Simulation summary

compound & symmetry & system & method & remark & result & measured \\
\hline
Hf$_{7}$Ta & No. 187 & ISPIN = 1 & r²SCAN & - & formation energy from the elements 0.07 eV per atom & - \\
Li3V5O10 & P-1 & (213) surface & r²SCAN+U & - & E$_{ads}$(H) on an anion -0.27 eV & - \\
Ir$_{2}$La$_{3}$Ni & No. 63 & - & r²SCAN & - & bulk modulus B 77 GPa & - \\
O$_{6}$ReSb & No. 148 & - & HSE & - & calculated E$_{g}$ (direct) 3.49 eV & - \\
Ag2CuSbS4 & I-4 & - & HSE & - & calculated band gap 1.10 eV & - \\
tin(II) oxide carbodiimide & No. 56 & - & r²SCAN+rVV10 & - & formation energy from the elements -0.44 eV per atom & - \\
LiAlSe2 & Pna21 & - & HSE & - & calculated E$_{g}$ (direct) 4.17 eV; bandgap calculated with spin–orbit coupling (SOC) 4.05 eV & band gap = 3.6 eV (powder, optical band gap) \\
Pd$_{5}$ScSe & No. 123 & - & r²SCAN & - & V/N 16.4 Å3/atom & - \\
AlNa$_{2}$O$_{4}$Rh & No. 12 & - & DD-RSH-CAM with spin-orbit coupling & - & calculated band gap 5.67 eV & - \\
Bi$_{2}$BrO$_{4}$Sm & No. 123 & S on the Br site & r²SCAN, against HSE06's band edges & 4f levels left out & acceptor level position above E$_{v}$ 1.12 eV; deepest defect transition level, from the nearer of the VBM and CBM 1.08 eV & - \\
Ba4SrSn5O15 & P4/mmm & - & r²SCAN & - & shear modulus of elasticity 102 GPa; elastic modulus (E) 253 GPa & - \\
BaCaGa$_{4}$O$_{8}$ & No. 44 & - & the Bethe-Salpeter equation (on r²SCAN's bands) & - & BSE binding energy of the lowest singlet exciton 0.453 eV; energy offset ΔE of the lowest optically bright exciton from the lowest singlet state 0.000 meV; energy of the first non-dark singlet exciton relative to the lowest singlet 0.000 meV; total oscillator strength of the first bright excitonic transition 0.81 per nm³; lowest bright exciton oscillator strength for optimally polarised light 2.4 per nm³ & - \\
GeS$_{3}$Si & No. 14 & - & HSE & - & calculated E$_{g}$ (direct) 2.89 eV & - \\
CuLaSe$_{3}$Sr & No. 62 & - & r²SCAN & - & calculated band gap 1.62 eV & - \\
ordered Hf$_{0.5}$Zr$_{2.5}$C$_{2}$ & No. 12 & compare: mixture & RPBE against the same mixture relaxed again & - & ΔE$_{RPBE}$ vs. competing-phase mixture 60 meV per atom & - \\
B$_{6}$Ge$_{2}$O$_{16}$Sr$_{3}$ & No. 2 & - & HSE & - & calculated band gap 6.56 eV & - \\